Simulation summary

Q: What does DFT (PBEsol) give for cubic InN?
A: The incompressibility is 135 GPa.
When InN (wurtzite, P63mc) is measured, the bulk modulus is 125.5 GPa (X-ray diffraction).

Task: estimate the HSE06 hybrid DFT result for MoVAl₆ (space group P4/mmm, no. 123).
Answer: calculated band gap 0.00 eV

Q: What does B3PW91 give for Tl₂ZnF₄ (space group I4/mmm, no. 139) (using the K₂ZnF₄ cell parameters)?
A: The calculated band gap is 4.96 eV.

Q: What does MACE-MPA-0 (machine-learned potential) give for TaNi4 (space group I4/m)?
A: The formation energy from the elements is -0.27 eV per atom.

Task: estimate the HSE06 hybrid DFT result for Ag₂ZnSiO₄ (space group Pc, no. 7).
Answer: shortest O–neighbor distance in the first coordination shell 1.632 Å and d_max from O to its first coordination shell 1.642 Å

Q: What does r2SCAN meta-GGA give for chalcopyrite AgGaS₂ (space group I-42d, no. 122) (uniaxially strained by -0.75% along [001]) (remark: without LO-TO splitting)?
A: The highest phonon wavenumber at q = 0 (without LO–TO splitting) is 361 cm⁻¹.
Experimentally, unstrained AgGaS2 (I-42d) has a highest zone-centre phonon of 368 cm⁻¹ (a transverse E mode).

Q: What does HSE06 hybrid DFT give for ScInN2 (space group Pmmn) (-3% uniaxial strain along [001], other dimensions held)?
A: The calculated band gap is 3.01 eV.

Q: What does AM05 give for Sn₃Si₆C (space group Imm2, no. 44) (under biaxial strain of +3% in the (001) plane)?
A: The density of electronic states g(E) within roughly 0.2 eV on either side of the Fermi level is 0.163 states/eV per atom.

Task: estimate the HSE06 hybrid DFT result for InGa2P2As (space group I-4m2).
Answer: calculated minimum vertical band gap 1.605 eV

Task: estimate the DD-r2SCANH result for SnO (space group Pmn2₁, no. 31) (under biaxial strain of +1% in the (001) plane).
Answer: calculated band gap 2.58 eV
Experiment gives unstrained SnO (P4/nmm) a band gap of 0.7 eV (indirect, approximate).

Task: estimate the SevenNet-l3i5 (machine-learned potential) result for Cu3CdZn2O6 (space group P3m1) (remark: without LO-TO splitting).
Answer: highest phonon wavenumber at q = 0 (without LO–TO splitting) 528 cm⁻¹

Q: What does HSE03 give for ZrTiPt (space group P4/nmm)?
A: The frequency of the lowest Γ-point optical mode (negative values denote imaginary frequencies) is 77.47 cm⁻¹.